DFT results

* Ti(PO4)Cl (space group P4/nmm): r²SCAN+rVV10 volume 14.4 Å³/atom
* ThOF2 (space group P63/m): DFT (r2SCAN) net moment 0.00 μB/atom
* ScVPd2Sn2 (space group I-42d): DFT (r2SCAN) net moment 0.00 μB/atom
* cadmium hafnate (CdHfO3) (space group R3c): hybrid DFT (HSE06) theoretical band gap 4.07 eV
* manganous sulfide (MnS) (space group P4/nmm): DFT (r2SCAN) energy of formation -1.03 eV/atom; vs experiment: MnS (alabandite, Fm-3m): formation enthalpy = -49 kcal/mol (298 K)
* CaAl2SiO6 (space group Cc): DFT (r2SCAN) theoretical band gap 5.61 eV
* Ba2LaTaO6 (space group I4/m): DD-r²SCANH with spin-orbit coupling excess of the least direct gap over the band gap by DD-r2SCANH 0.13 eV
* Pb6V2S11 (space group P-3): a learned potential, on a structure that the potential relaxed and DFT didn't volume by a learned potential, on a structure that it relaxed and DFT didn't 27.93 Å³ per atom, formation energy by a learned potential, on a structure that it relaxed and DFT didn't -0.514 eV per atom, energy above rivals by a learned potential, on a structure that it relaxed and DFT didn't 115 meV per atom
* beta-tin germanium: hybrid DFT (HSE06) energy of formation 0.33 eV/atom
* AcBN2 (space group R-3c): r²SCAN+rVV10 theoretical least direct gap 2.48 eV
* orthorhombic lanthanum orthochromite: r²SCAN+U largest altermagnetic splitting 0.11 eV, mean altermagnetic splitting 0.017 eV, lead of the best altermagnetic order over the best other 9.1 meV per magnetic atom
* LaCrSe3 (space group Pnma): DFT (r2SCAN) net moment 0.60 μB/atom
* CaRh6As4 (space group P-6m2): DFT (r2SCAN) volume 15.5 Å³/atom; vs experiment: volume = 15.33 Å³/atom (diffraction)
* TbRh2CuB2 (space group Cmmm): DFT (r2SCAN) density 9.77 g/cm³, energy above competing phases 136 meV/atom, states at Fermi level 0.46 per eV per atom
* Cs2PbHgCl6 (space group Fm-3m): r²SCAN+rVV10 shear modulus 10 GPa, Young's modulus 28 GPa
* U2Co2Sn (space group P4/mbm): DFT (r2SCAN) density 12.66 g/cm³, energy above competing phases 32 meV/atom, cohesive energy 4.87 eV/atom, states at Fermi level 1.01 per eV per atom
* Sr6Ni2O9 (space group I4/m): r²SCAN+U density 5.03 g/cm³, energy above competing phases 80 meV/atom
* Mo4CP3 (space group P63/mmc): DFT (r2SCAN) density 7.45 g/cm³, energy above competing phases 120 meV/atom, cohesive energy 5.49 eV/atom, states at Fermi level 0.47 per eV per atom
* Cu2GaAlS4 (space group Pmn21): DFT (r2SCAN) volume 18.5 Å³/atom
* CaSO4 (space group I-42m): hybrid DFT (HSE06) theoretical band gap 7.78 eV
* WFeB (space group Pnma), no spin: DFT (r2SCAN) bulk modulus 356 GPa
* Na3Li4Ca4Bi5 (space group I-4), temperature: 300, doping: 20: DFT (r2SCAN) complexity factor with 10²⁰ electrons per cm³ at 300 K 3.2, ratio of the best axis's peak power factor with electrons at 300 K to the worst axis's at that doping 1.1, complexity factor with 10²⁰ holes per cm³ at 300 K 2.3, ratio of the best axis's peak power factor with holes at 300 K to the worst axis's at that doping 1.2
* NaNiSn (space group Cmcm): DFT (r2SCAN) net moment 0.00 μB/atom
* KCr2OF5 (space group P4/mmm): r²SCAN+U largest atomic moment 2.22 μB, magnetisation 0.00 T, lead of parallel spins over the best other order -121 meV per magnetic atom